Relaxed structures from a DFT study of interstitial C in ZnS (F-43m)

They can include metastable forms and reference structures, such as a clean host or a free molecule. Learned potentials proposed many of the starting structures, and made any amorphous part.

A periodic cell (CS64Zn64, charge +2), relaxed in r2SCAN:
129
Lattice="-10.7802 0 10.7802 0 10.7802 10.7802 -10.7802 10.7802 0" pbc="T T T"
Zn -5.391 8.082 2.719
Zn -10.993 8.295 2.952
Zn -8.036 5.321 3.651
S -4.108 4.09 4.019
S -12.149 12.137 4.024
S -9.397 9.433 4.065
S -6.625 6.88 4.338
Zn -2.743 2.704 5.346
Zn -2.686 8.088 5.404
Zn -10.805 10.799 5.378
Zn -5.386 10.781 5.394
Zn -8.081 2.601 5.568
Zn -10.877 5.429 5.573
Zn -5.299 5.382 5.557
Zn -8.125 8.175 5.561
S -12.138 9.441 6.726
S -14.841 12.144 6.724
S -9.428 12.107 6.699
S -12.173 14.835 6.687
S -6.729 4.033 6.807
S -9.457 6.761 6.819
S -3.98 6.764 6.83
S -6.71 9.48 6.813
Zn -16.108 8.177 7.951
Zn -10.867 13.416 7.957
Zn -10.791 2.686 8.14
Zn -13.477 5.422 8.097
Zn -8.09 5.394 8.139
Zn -10.821 8.128 8.136
Zn -5.383 8.092 8.139
Zn -18.851 10.746 8.136
Zn -13.491 10.798 8.068
Zn -8.116 10.781 8.096
Zn -2.694 10.777 8.097
Zn -16.152 13.458 8.142
Zn -13.442 16.155 8.135
S -9.456 14.765 9.243
S -14.827 9.443 9.421
S -12.139 12.132 9.422
S -6.71 12.109 9.406
S -9.441 4.039 9.46
S -12.147 6.748 9.46
S -6.737 6.743 9.461
S -4.023 9.437 9.472
S -9.444 9.452 9.461
S -17.517 12.108 9.469
S -14.806 14.82 9.47
S -12.085 17.521 9.473
Zn -16.013 5.575 10.526
Zn -8.259 13.326 10.538
Zn -18.673 8.133 10.593
Zn -10.83 15.978 10.598
Zn -13.461 2.704 10.796
Zn -10.782 5.4 10.791
Zn -13.478 8.119 10.787
Zn -8.097 8.086 10.792
Zn -21.54 10.792 10.803
Zn -16.154 10.78 10.799
Zn -10.812 10.787 10.787
Zn -5.399 10.764 10.797
Zn -18.862 13.481 10.794
Zn -13.474 13.461 10.801
Zn -16.178 16.165 10.796
Zn -13.489 18.843 10.804
S -6.822 14.926 11.757
S -9.025 17.12 11.873
S -12.135 4.051 12.134
S -14.853 6.741 12.122
S -9.437 6.739 12.135
S -17.522 9.389 12.134
S -12.137 9.442 12.14
S -6.749 9.438 12.136
S -20.211 12.128 12.142
S -14.813 12.116 12.147
S -9.438 12.162 12.125
S -4.105 12.187 12.124
S -17.517 14.818 12.139
S -12.087 14.824 12.139
S -14.826 17.513 12.143
S -12.135 20.216 12.139
C -7.919 15.99 12.512
Zn -10.784 2.707 13.474
Zn -13.478 5.4 13.466
Zn -8.088 5.392 13.472
Zn -10.782 8.088 13.472
Zn -5.404 8.088 13.475
Zn -18.858 10.787 13.454
Zn -13.475 10.777 13.503
Zn -8.096 10.784 13.468
Zn -2.746 10.831 13.466
Zn -16.169 13.472 13.473
Zn -10.779 13.475 13.51
Zn -5.45 13.535 13.465
Zn -13.484 16.163 13.458
S -12.146 6.747 14.811
S -14.822 9.422 14.839
S -9.445 9.449 14.811
S -17.507 12.104 14.809
S -12.124 12.121 14.842
S -6.789 12.196 14.8
S -20.215 14.821 14.815
S -14.804 14.809 14.81
S -17.52 17.518 14.815
S -12.13 17.48 14.847
S -14.835 20.233 14.803
S -9.591 14.701 15.137
Zn -10.794 5.394 16.136
Zn -8.091 8.1 16.137
Zn -5.401 10.83 16.124
Zn -18.863 13.462 16.127
Zn -16.158 16.168 16.127
Zn -10.787 10.768 16.187
Zn -13.479 13.47 16.176
Zn -13.495 18.892 16.157
S -12.126 9.425 17.539
S -14.811 12.111 17.517
S -17.493 14.796 17.461
S -20.223 17.526 17.476
S -14.803 17.512 17.477
S -17.533 20.259 17.466
S -9.464 12.058 17.614
S -12.183 14.79 17.598
Zn -18.852 16.158 18.739
Zn -16.166 13.471 18.821
Zn -21.548 18.853 18.848
S -17.459 17.545 20.014
S -14.806 14.794 20.184
S -12.137 12.104 20.252
S -20.219 20.168 20.252

A periodic cell (CS64Zn64, charge +2), relaxed in r2SCAN:
129
Lattice="-10.7802 0 10.7802 0 10.7802 10.7802 -10.7802 10.7802 0" pbc="T T T"
Zn -5.365 5.365 0.023
Zn -2.792 2.915 0.187
Zn -5.382 2.695 2.721
Zn -8.057 5.342 2.723
Zn -8.085 10.716 2.695
Zn -0.185 2.923 2.803
Zn -2.771 5.54 2.769
S -4.046 4.069 4.047
S -6.746 6.76 4.035
S -9.48 9.446 3.996
S -12.131 12.135 4.005
Zn -8.059 2.695 5.398
Zn -2.721 2.695 5.383
Zn -10.757 5.366 5.415
Zn -5.391 5.428 5.39
Zn -0.022 5.37 5.372
Zn -8.081 8.135 5.36
Zn -10.791 10.802 5.386
Zn -8.093 13.457 5.398
S -6.734 4.07 6.734
S -9.441 6.799 6.699
S -4.035 6.76 6.745
S -12.14 9.453 6.713
S -6.736 9.457 6.734
S -14.832 12.125 6.73
S -9.44 12.121 6.731
S -12.133 14.798 6.719
Zn -10.593 2.916 7.988
Zn -8.011 5.541 8.01
Zn -10.8 18.694 7.99
Zn -5.399 2.695 8.06
Zn -2.724 5.342 8.058
Zn -13.47 5.428 8.091
Zn -10.785 8.134 8.07
Zn -5.368 8.132 8.08
Zn -2.722 10.686 8.059
Zn -13.48 10.791 8.081
Zn -8.089 10.791 8.089
Zn -10.785 13.468 8.086
Zn -5.398 13.457 8.095
Zn -8.072 16.123 8.075
S -9.388 4.242 9.39
S -12.143 6.794 9.418
S -6.7 6.797 9.443
S -9.43 9.447 9.431
S -14.848 9.454 9.42
S -17.557 12.136 9.431
S -12.132 12.124 9.429
S -6.729 12.121 9.441
S -14.843 14.798 9.429
S -9.427 14.802 9.428
S -12.144 17.449 9.418
S -4.002 9.439 9.482
Zn -7.979 2.924 10.595
C -10.765 0.951 10.796
Zn -5.41 5.37 10.76
Zn -10.78 5.523 10.781
Zn -13.491 8.134 10.775
Zn -8.07 8.134 10.786
Zn -16.175 10.803 10.769
Zn -10.78 10.791 10.781
Zn -5.386 10.803 10.793
Zn -13.474 13.468 10.776
Zn -8.086 13.468 10.785
Zn -10.78 16.124 10.781
Zn -13.572 18.693 10.761
Zn -7.987 18.694 10.801
Zn -10.773 20.585 10.791
S -20.444 12.441 11.895
S -14.862 6.799 12.12
S -9.417 6.794 12.144
S -17.564 9.446 12.081
S -12.13 9.446 12.13
S -6.712 9.453 12.142
S -14.831 12.122 12.121
S -9.428 12.124 12.133
S -4.003 12.134 12.132
S -17.53 14.82 12.149
S -12.133 14.802 12.134
S -6.717 14.797 12.133
S -9.416 17.45 12.144
S -12.169 4.241 12.173
S -14.882 17.437 12.162
S -12.266 19.907 12.267
Zn -8.089 5.429 13.471
Zn -16.201 8.135 13.48
Zn -10.775 8.135 13.491
Zn -13.472 10.791 13.471
Zn -8.08 10.791 13.481
Zn -16.163 13.457 13.468
Zn -10.776 13.468 13.475
Zn -13.486 16.123 13.489
Zn -16.175 18.863 13.484
Zn -13.475 21.541 13.476
Zn -10.759 18.694 13.575
S -14.827 9.457 14.825
S -9.419 9.453 14.849
S -17.565 12.115 14.776
S -12.12 12.121 14.831
S -6.728 12.124 14.833
S -20.192 14.821 14.812
S -14.837 14.784 14.839
S -9.428 14.797 14.843
S -17.512 17.511 14.83
S -14.82 20.208 14.822
S -12.118 6.797 14.861
S -12.158 17.436 14.886
Zn -13.481 8.132 16.193
Zn -16.173 10.793 16.167
Zn -10.768 10.804 16.174
Zn -13.465 13.457 16.163
Zn -16.17 16.161 16.171
Zn -18.857 18.864 16.167
Zn -13.482 18.863 16.176
Zn -16.171 21.548 16.172
S -17.503 14.784 17.505
S -12.145 14.815 17.537
S -20.179 17.438 17.46
S -14.827 17.51 17.514
S -17.52 20.209 17.523
S -12.078 9.44 17.558
S -14.781 12.116 17.56
S -9.428 12.134 17.557
Zn -16.166 18.863 18.859
Zn -18.867 21.542 18.867
S -20.076 19.909 20.077
S -14.803 14.814 20.196
S -17.455 17.436 20.183
S -11.869 12.427 20.471

A periodic cell (CS27Zn27, charge -1, atomic moments summing to 0.5 μB), relaxed in r2SCAN with forces of up to 0.16 eV/Å left:
55
Lattice="-8.0852 0 8.0852 0 8.0852 8.0852 -8.0852 8.0852 0" pbc="T T T"
Zn -5.381 5.39 0.015
Zn -5.342 2.718 2.682
Zn -8.054 5.42 2.729
Zn -10.712 8.141 2.69
Zn -5.438 8.126 2.779
S -3.953 4.066 3.974
S -6.69 6.729 4.047
S -9.359 9.445 4.048
Zn -2.626 2.745 5.34
Zn -5.313 5.391 5.338
Zn -5.35 0.047 5.376
Zn -8.04 2.727 5.396
Zn -8.127 7.996 5.431
Zn -5.446 10.72 5.387
S -6.552 3.943 6.678
C -8.689 6.641 6.653
S -4.005 6.749 6.735
S -6.738 9.42 6.748
S -12.118 9.534 6.683
S -9.389 12.156 6.732
S -10.306 6.432 7.249
Zn -7.745 5.493 7.893
Zn -10.712 2.784 8.091
Zn -16.118 8.123 8.08
Zn -5.351 8.135 8.087
Zn -13.408 10.789 8.131
Zn -8.067 10.774 8.073
Zn -10.738 13.51 8.087
Zn -11.034 8.283 8.239
S -9.283 4.104 9.351
S -9.437 9.446 9.446
S -14.788 9.459 9.445
S -3.973 9.467 9.424
S -6.747 12.119 9.447
S -9.38 14.844 9.432
S -6.62 6.768 9.49
S -12.063 12.144 9.459
S -12.264 6.754 9.563
Zn -10.7 5.417 10.65
Zn -8.086 2.745 10.748
Zn -8.06 8.079 10.752
Zn -10.72 10.823 10.833
Zn -13.427 13.485 10.806
S -9.41 6.743 12.108
S -12.093 9.45 12.138
S -6.721 9.448 12.096
S -14.794 12.135 12.123
S -12.096 14.88 12.088
S -9.425 12.187 12.199
Zn -8.04 5.425 13.458
Zn -10.743 8.104 13.475
Zn -10.958 13.436 13.462
S -9.392 9.453 14.821
S -12.238 12.007 14.831
S -14.775 14.848 14.812

A periodic cell (CS27Zn27, charge -1, atomic moments summing to 0.5 μB), relaxed in r2SCAN with forces of up to 0.14 eV/Å left:
55
Lattice="-8.0852 0 8.0852 0 8.0852 8.0852 -8.0852 8.0852 0" pbc="T T T"
S -4.469 5.934 1.726
Zn -2.657 0.06 2.671
Zn -5.396 2.699 2.704
Zn -7.958 5.48 2.681
Zn -2.63 5.196 2.775
S -6.64 6.891 3.957
S -9.399 9.469 4.034
S -4.037 3.918 4.157
Zn -10.728 5.474 5.35
Zn -5.377 5.476 5.281
Zn -8.027 8.087 5.337
Zn -8.057 2.754 5.372
Zn -13.451 8.12 5.405
Zn -10.744 10.742 5.451
S -6.71 4.13 6.685
S -9.411 6.811 6.718
S -4.028 6.78 6.708
S -12.131 9.467 6.728
S -6.728 9.475 6.708
S -9.42 12.175 6.719
Zn -10.748 2.745 8.05
Zn -5.381 2.765 8.034
Zn -8.055 5.468 8.036
Zn -5.37 8.149 8.049
Zn -8.145 10.753 8.047
Zn -5.494 13.263 7.976
Zn -8.042 0.048 8.089
Zn -2.676 5.452 8.067
Zn -10.801 8.077 8.114
S -9.374 4.077 9.375
S -6.717 6.795 9.409
C -12.066 7.543 9.438
S -9.419 9.488 9.433
S -4.012 9.479 9.405
S -14.887 9.593 9.389
S -6.844 12.001 9.428
S -12.108 12.18 9.414
S -9.393 14.861 9.422
Zn -13.261 8.507 10.611
Zn -8.117 8.124 10.747
Zn -8.092 2.781 10.788
Zn -5.371 5.452 10.752
Zn -10.711 10.874 10.774
S -9.474 6.741 12.087
S -6.75 9.414 12.134
S -14.819 12.211 12.124
S -9.359 12.223 12.109
S -12.106 14.877 12.101
S -12.057 9.622 12.214
Zn -10.778 8.139 13.443
Zn -8.092 5.478 13.467
Zn -13.489 10.871 13.483
S -9.393 9.456 14.798
S -12.062 12.163 14.753
S -14.79 14.827 14.844

A periodic cell (CS27Zn27, charge +1, atomic moments summing to 0.5 μB), relaxed in r2SCAN with forces of up to 0.18 eV/Å left:
55
Lattice="-8.0852 0 8.0852 0 8.0852 8.0852 -8.0852 8.0852 0" pbc="T T T"
Zn -5.25 5.258 0.016
Zn -5.342 2.846 2.611
Zn -8.13 10.635 2.629
Zn -8.073 5.431 2.699
Zn -10.801 8.08 2.72
S -4.003 4.117 4.016
S -6.727 6.751 4.041
S -9.478 9.383 4.081
Zn -5.361 0.996 5.416
Zn -8.164 2.851 5.425
Zn -2.587 2.863 5.352
Zn -5.377 5.425 5.389
Zn -8.09 8.058 5.409
Zn -5.383 10.686 5.387
Zn -10.766 5.268 5.519
S -4.027 6.751 6.74
S -6.75 4.117 6.763
S -9.471 6.734 6.751
S -6.751 9.392 6.76
S -9.365 12.202 6.771
S -11.949 9.796 6.899
Zn -8.118 5.427 8.122
Zn -2.686 5.436 8.089
Zn -10.784 8.131 8.068
Zn -5.403 8.055 8.097
Zn -2.626 10.64 8.133
Zn -8.076 10.775 8.083
Zn -5.41 2.865 8.18
S -9.422 3.985 9.428
S -12.101 6.736 9.383
S -14.77 9.38 9.363
S -9.422 9.452 9.44
S -6.757 12.19 9.386
S -9.406 14.864 9.42
S -6.747 6.733 9.475
S -4.072 9.383 9.484
S -12.092 12.212 9.501
Zn -10.729 5.423 10.73
Zn -5.524 5.269 10.778
Zn -13.448 8.062 10.761
Zn -8.06 8.133 10.801
Zn -10.776 10.784 10.783
S -6.861 9.763 11.993
S -9.378 6.732 12.105
S -12.095 9.392 12.104
S -14.863 11.929 12.08
S -9.475 12.198 12.102
S -12.358 14.542 12.367
Zn -8.091 5.264 13.336
Zn -10.755 8.058 13.451
C -13.45 15.27 13.516
S -14.6 14.527 14.603
S -9.36 9.376 14.782
S -12.076 11.933 14.866
Zn -16.066 16.129 16.073

A periodic cell (CS27Zn27, charge +3, atomic moments summing to 0.7 μB), relaxed in r2SCAN with forces of up to 0.18 eV/Å left:
55
Lattice="-8.0852 0 8.0852 0 8.0852 8.0852 -8.0852 8.0852 0" pbc="T T T"
Zn -5.6 5.604 0.121
Zn -2.422 2.47 0.225
Zn -2.617 0.098 2.643
Zn -5.379 7.956 2.602
Zn -8.111 10.647 2.624
Zn -5.362 2.741 2.7
Zn -2.697 5.362 2.705
S -4.012 4.038 4.037
S -6.718 6.7 4.02
S -9.373 9.448 4.082
Zn -10.611 5.605 5.134
Zn -5.382 9.861 5.347
Zn -5.371 0.149 5.369
Zn -8.034 2.743 5.371
Zn -2.679 2.733 5.389
Zn -5.36 5.38 5.374
Zn -8.131 7.958 5.361
Zn -2.611 7.984 5.398
Zn -0.138 5.627 5.576
S -6.698 4.04 6.722
S -4.001 6.705 6.73
S -12.084 9.47 6.735
S -9.386 12.134 6.725
S -9.461 6.67 6.76
S -6.834 9.227 6.841
Zn -8.03 5.363 8.037
Zn -8.094 0.096 8.118
Zn -5.345 2.735 8.055
Zn -5.33 7.983 8.121
Zn -10.769 8.12 8.051
Zn -8.088 10.802 8.088
Zn -10.729 13.479 8.087
S -12.059 6.671 9.36
S -6.759 6.717 9.438
S -14.738 9.449 9.444
S -9.418 9.434 9.4
S -4.055 9.454 9.397
S -12.093 12.136 9.431
S -6.715 12.117 9.4
S -9.4 14.852 9.422
S -9.354 4.051 9.464
Zn -5.153 5.63 10.597
Zn -10.73 10.803 10.728
Zn -8.073 13.471 10.746
Zn -8.058 8.149 10.758
S -11.978 9.224 11.978
S -9.379 6.718 12.056
S -6.731 9.481 12.089
S -9.419 12.118 12.103
S -12.089 14.979 12.086
S -14.669 12.405 12.238
C -13.56 11.878 13.342
S -12.465 12.402 14.441
S -9.421 9.454 14.762
S -14.823 14.976 14.815

A periodic cell (CS27Zn27, charge +3, atomic moments summing to 0.7 μB), relaxed in r2SCAN with forces of up to 0.24 eV/Å left:
55
Lattice="-8.0852 0 8.0852 0 8.0852 8.0852 -8.0852 8.0852 0" pbc="T T T"
Zn -3.649 5.362 2.651
Zn -10.767 8.097 2.707
Zn -5.494 8.145 2.723
Zn -7.863 10.636 2.889
S -6.772 6.752 4.047
S -9.427 9.459 4.041
S -4.265 3.92 4.165
Zn -10.764 5.415 5.387
Zn -5.497 5.439 5.444
Zn -8.083 8.128 5.399
Zn -10.778 10.763 5.393
Zn -7.891 13.24 5.51
Zn -2.956 8.385 5.671
S -4.016 6.711 6.728
S -9.427 6.76 6.741
S -12.147 9.431 6.711
S -6.706 9.451 6.737
S -9.457 12.12 6.708
S -6.756 4.006 6.76
Zn -7.853 5.619 7.907
Zn -10.769 8.132 8.028
Zn -5.296 8.165 8.049
Zn -5.545 13.477 7.996
Zn -0.046 8.079 8.117
Zn -13.43 10.799 8.085
Zn -8.103 10.781 8.057
Zn -2.795 10.805 8.091
Zn -10.742 13.488 8.105
S -12.34 6.868 9.279
S -6.58 6.757 9.402
S -9.451 9.423 9.412
S -14.843 9.462 9.389
S -12.082 12.115 9.411
S -6.781 12.121 9.42
S -9.446 14.838 9.447
S -9.154 4.165 9.526
S -4.029 9.487 9.488
Zn -7.887 8.234 10.526
C -9.713 5.259 10.642
Zn -5.545 10.717 10.78
Zn -10.735 10.822 10.774
Zn -13.336 13.484 10.773
Zn -8.105 13.491 10.772
S -9.199 6.368 11.726
S -12.103 9.425 12.076
S -14.67 12.105 12.129
S -9.44 12.153 12.128
S -12.095 14.845 12.148
S -6.837 9.375 12.169
Zn -5.383 8.084 13.454
Zn -13.386 10.763 13.515
Zn -8.137 10.827 13.461
S -14.918 14.869 14.75
S -9.44 9.506 14.9
S -12.122 12.188 14.86

A periodic cell (CS27Zn27, atomic moments summing to 1.2 μB), relaxed in r2SCAN with forces of up to 0.59 eV/Å left:
55
Lattice="-8.0852 0 8.0852 0 8.0852 8.0852 -8.0852 8.0852 0" pbc="T T T"
Zn -5.379 2.703 2.692
Zn -0.228 2.651 2.682
Zn -2.654 5.378 2.724
Zn -5.131 7.916 2.871
S -6.736 6.754 4.029
S -4.042 4.05 4.052
S -9.519 9.382 4.097
Zn -2.676 2.724 5.38
Zn -5.404 5.409 5.375
Zn -8.087 8.109 5.389
S -6.731 4.045 6.728
S -9.412 6.719 6.724
S -4.041 6.728 6.726
S -12.049 9.413 6.676
S -6.734 9.428 6.739
S -9.405 12.13 6.729
Zn -5.136 2.893 7.887
Zn -13.504 5.429 8.084
Zn -8.076 5.399 8.091
Zn -2.672 5.395 8.051
Zn -10.739 8.087 8.079
Zn -5.381 8.09 8.081
Zn -0.207 8.115 8.134
Zn -8.082 10.783 8.087
S -9.48 4.086 9.395
S -12.037 6.667 9.419
S -6.73 6.736 9.429
S -14.014 9.405 9.38
S -9.421 9.429 9.443
S -4.04 9.43 9.43
S -6.733 12.127 9.434
C -15.684 9.396 9.502
S -12.058 12.185 9.451
S -9.505 14.764 9.471
Zn -5.436 5.356 10.784
Zn -8.07 8.091 10.786
Zn -2.75 8.05 10.797
Zn -10.756 10.798 10.794
Zn -8.084 13.477 10.768
S -9.4 6.729 12.138
S -6.72 9.435 12.133
S -14.893 12.056 12.068
S -9.417 12.144 12.145
S -12.189 14.788 12.148
S -12.052 9.451 12.202
Zn -10.739 8.063 13.49
Zn -13.509 10.797 13.453
Zn -8.077 10.776 13.467
Zn -16.118 13.478 13.477
Zn -10.799 13.483 13.475
Zn -13.504 16.163 13.508
S -9.48 9.477 14.787
S -12.18 12.148 14.806
S -14.885 14.878 14.89
Zn -10.819 10.815 16.148

A periodic cell (CS27Zn27, charge +4), relaxed in HSE06:
55
Lattice="-8.0852 0 8.0852 0 8.0852 8.0852 -8.0852 8.0852 0" pbc="T T T"
Zn -0.049 0.046 0.053
Zn -2.441 2.451 0.199
Zn -5.551 5.557 0.169
Zn -2.435 0.216 2.438
Zn -0.2 2.452 2.441
Zn -5.371 2.722 2.718
Zn -8.015 5.366 2.681
Zn -2.724 5.376 2.725
Zn -5.367 8.018 2.684
S -4.03 4.024 4.032
S -6.706 6.701 4.024
S -9.406 9.416 4.075
Zn -8.012 2.673 5.365
Zn -2.716 2.722 5.373
Zn -10.333 5.403 5.391
Zn -5.367 5.37 5.37
Zn -8.023 8.02 5.36
Zn -2.681 8.016 5.367
Zn -5.405 10.336 5.404
Zn -5.555 0.16 5.557
Zn -0.167 5.556 5.553
S -6.702 4.011 6.705
S -4.018 6.7 6.71
S -12.078 9.404 6.709
S -9.407 12.08 6.715
S -9.363 6.79 6.804
S -6.796 9.351 6.803
Zn -5.364 2.673 8.014
Zn -8.015 5.355 8.016
Zn -2.677 5.364 8.017
Zn -5.354 8.018 8.025
Zn -10.783 8.111 8.113
Zn -8.106 10.783 8.11
S -9.417 4.08 9.417
S -12.082 6.71 9.418
S -6.8 6.79 9.365
S -14.76 9.422 9.435
S -9.432 9.43 9.432
S -4.071 9.416 9.41
S -12.068 12.059 9.357
S -6.71 12.082 9.413
S -9.43 14.755 9.434
Zn -5.392 5.399 10.335
Zn -8.111 8.112 10.781
Zn -10.764 10.761 10.765
S -9.413 6.71 12.082
S -12.073 9.357 12.077
S -6.707 9.403 12.08
S -9.356 12.06 12.072
S -12.343 14.422 12.347
S -14.442 12.337 12.359
C -13.067 13.056 13.07
S -12.359 12.341 14.446
S -9.43 9.42 14.763
S -14.894 14.884 14.897

A periodic cell (CS27Zn27, charge +3, net moment 1 μB), relaxed in HSE06:
55
Lattice="-8.0852 0 8.0852 0 8.0852 8.0852 -8.0852 8.0852 0" pbc="T T T"
Zn -0.025 0.021 0.027
Zn -5.482 5.484 0.075
Zn -2.463 2.473 0.178
Zn -2.453 0.196 2.454
Zn -0.179 2.472 2.462
Zn -5.39 2.722 2.723
Zn -8.02 5.359 2.681
Zn -2.723 5.399 2.725
Zn -5.368 8.021 2.685
S -4.027 4.026 4.032
S -6.716 6.705 4.031
S -9.407 9.416 4.073
Zn -8.016 2.671 5.365
Zn -2.719 2.72 5.392
Zn -10.409 5.393 5.384
Zn -5.372 5.369 5.375
Zn -8.027 8.027 5.378
Zn -2.682 8.02 5.37
Zn -5.393 10.418 5.396
Zn -5.473 0.065 5.474
Zn -0.072 5.482 5.481
S -6.714 4.015 6.718
S -4.026 6.704 6.719
S -12.092 9.399 6.709
S -9.407 12.091 6.71
S -9.383 6.775 6.787
S -6.781 9.377 6.787
Zn -5.362 2.67 8.018
Zn -8.024 5.372 8.025
Zn -2.677 5.359 8.022
Zn -5.372 8.026 8.029
Zn -10.786 8.109 8.112
Zn -8.108 10.787 8.11
S -9.418 4.075 9.419
S -12.1 6.71 9.414
S -6.784 6.777 9.385
S -14.772 9.421 9.433
S -9.434 9.43 9.437
S -4.071 9.417 9.411
S -12.078 12.065 9.366
S -6.708 12.091 9.412
S -9.428 14.764 9.432
Zn -5.384 5.391 10.409
Zn -8.11 8.109 10.787
Zn -10.771 10.764 10.772
S -9.41 6.71 12.102
S -12.081 9.361 12.086
S -6.707 9.4 12.095
S -9.363 12.065 12.081
S -12.344 14.482 12.347
S -14.496 12.353 12.367
C -13.059 13.06 13.059
S -12.367 12.358 14.499
S -9.428 9.421 14.775
S -14.877 14.876 14.878

A periodic cell (CS27Zn27, charge +2), relaxed in HSE06 with forces of up to 0.20 eV/Å left:
55
Lattice="-8.0852 0 8.0852 0 8.0852 8.0852 -8.0852 8.0852 0" pbc="T T T"
Zn -5.568 5.581 0.02
Zn -2.576 2.615 0.082
Zn -2.597 0.157 2.631
Zn -5.39 7.935 2.577
Zn -5.376 2.754 2.673
Zn -2.687 5.368 2.685
S -4.013 4.041 4.03
S -6.733 6.684 4.007
S -9.333 9.486 4.069
Zn -10.706 5.577 5.162
Zn -5.37 9.793 5.321
Zn -5.375 0.16 5.367
Zn -8.06 2.749 5.359
Zn -2.66 2.736 5.383
Zn -5.364 5.381 5.372
Zn -8.153 7.943 5.351
Zn -2.586 7.953 5.412
Zn -0.07 5.614 5.574
S -6.71 4.04 6.721
S -9.48 6.654 6.747
S -3.99 6.679 6.744
S -12.081 9.487 6.741
S -9.369 12.135 6.729
S -6.838 9.148 6.846
Zn -8.05 5.365 8.05
Zn -8.115 0.166 8.149
Zn -5.359 2.734 8.074
Zn -5.327 7.959 8.14
Zn -10.764 8.11 8.052
Zn -8.054 10.764 8.057
Zn -10.714 13.459 8.108
S -12.071 6.659 9.335
S -9.372 4.037 9.448
S -9.406 9.429 9.396
S -4.06 9.475 9.375
S -6.722 12.133 9.37
S -9.404 14.874 9.421
S -6.749 6.692 9.455
S -14.753 9.491 9.495
S -12.092 12.127 9.451
Zn -5.16 5.61 10.654
Zn -8.092 13.459 10.729
Zn -8.059 8.125 10.759
Zn -16.075 10.822 10.838
Zn -10.746 10.759 10.751
S -11.943 9.124 11.951
S -9.361 6.691 12.068
S -6.741 9.495 12.076
S -9.448 12.127 12.099
S -12.077 15.038 12.066
S -14.627 12.449 12.3
C -13.518 11.714 13.37
S -12.434 12.408 14.486
S -9.452 9.482 14.764
S -14.849 15.052 14.841

A periodic cell (CS27Zn27, charge +1, net moment 1 μB), relaxed in HSE06 with forces of up to 0.30 eV/Å left:
55
Lattice="-8.0852 0 8.0852 0 8.0852 8.0852 -8.0852 8.0852 0" pbc="T T T"
Zn -0.233 2.662 2.697
Zn -2.665 5.363 2.711
Zn -5.069 7.782 2.985
S -4.055 4.033 4.033
S -6.768 6.725 4.045
S -9.505 9.36 4.07
Zn -2.671 2.714 5.359
Zn -5.388 5.404 5.373
Zn -8.106 8.09 5.419
Zn -2.638 8.056 5.425
Zn -5.45 10.789 5.376
S -6.755 4.064 6.707
S -9.455 6.715 6.73
S -4.042 6.735 6.733
S -12.085 9.394 6.674
S -6.75 9.418 6.735
S -9.416 12.125 6.724
Zn -5.032 3.021 7.732
Zn -2.644 5.427 8.048
Zn -8.098 5.413 8.089
Zn -10.754 8.091 8.088
Zn -5.401 8.085 8.081
Zn -0.115 8.103 8.131
Zn -8.089 10.779 8.079
Zn -2.764 10.789 8.05
Zn -5.446 13.475 8.068
S -9.482 4.048 9.379
S -12.09 6.676 9.404
S -6.745 6.725 9.423
S -9.427 9.425 9.432
S -4.055 9.419 9.423
S -6.75 12.117 9.431
S -12.061 12.19 9.445
C -15.48 9.388 9.472
S -9.469 14.802 9.463
S -13.944 9.736 9.678
Zn -5.45 5.368 10.783
Zn -2.776 8.045 10.788
Zn -8.083 8.079 10.774
Zn -10.732 10.789 10.78
Zn -5.398 10.772 10.765
Zn -8.1 13.452 10.758
S -9.413 6.722 12.13
S -6.747 9.428 12.119
S -14.894 12.053 12.064
S -9.43 12.136 12.144
S -12.191 14.787 12.141
S -12.061 9.448 12.195
Zn -8.089 10.766 13.45
Zn -5.448 8.069 13.471
Zn -16.136 13.467 13.466
Zn -10.817 13.472 13.472
S -9.446 9.459 14.822
S -12.186 12.132 14.802
S -14.881 14.864 14.871

A periodic cell (CS27Zn27, net moment 2 μB), relaxed in HSE06 with forces of up to 0.21 eV/Å left:
55
Lattice="-8.0852 0 8.0852 0 8.0852 8.0852 -8.0852 8.0852 0" pbc="T T T"
Zn -5.383 2.704 2.699
Zn -0.174 2.66 2.682
Zn -2.643 5.359 2.731
Zn -5.136 7.91 2.851
S -6.733 6.748 4.024
S -4.044 4.052 4.054
S -9.497 9.391 4.086
Zn -8.076 2.693 5.387
Zn -2.652 2.732 5.367
Zn -5.406 5.404 5.382
Zn -13.507 8.093 5.435
Zn -8.082 8.105 5.387
Zn -2.682 8.072 5.407
Zn -5.436 10.793 5.372
S -6.728 4.043 6.739
S -9.404 6.715 6.714
S -4.052 6.731 6.736
S -12.014 9.411 6.661
S -6.744 9.433 6.747
S -9.413 12.145 6.739
Zn -5.126 2.877 7.886
Zn -13.505 5.43 8.087
Zn -8.082 5.395 8.098
Zn -2.685 5.406 8.071
Zn -10.732 8.067 8.076
Zn -5.389 8.095 8.088
Zn -0.212 8.128 8.139
Zn -8.088 10.792 8.092
S -14.021 9.236 9.205
S -9.474 4.07 9.397
S -12.02 6.645 9.422
S -6.738 6.74 9.432
S -9.426 9.429 9.442
S -4.047 9.435 9.434
S -6.734 12.128 9.439
C -15.636 9.429 9.496
S -12.079 12.178 9.461
S -9.502 14.78 9.481
Zn -5.433 5.379 10.793
Zn -8.081 8.089 10.791
Zn -2.753 8.07 10.814
Zn -10.752 10.794 10.789
Zn -8.085 13.476 10.771
S -9.415 6.735 12.148
S -6.73 9.434 12.133
S -14.883 12.075 12.078
S -9.417 12.14 12.147
S -12.077 9.458 12.179
S -12.187 14.802 12.159
Zn -16.126 13.486 13.483
Zn -10.801 13.478 13.478
S -9.488 9.479 14.785
S -12.188 12.145 14.803
S -14.887 14.875 14.884
Zn -10.828 10.819 16.151
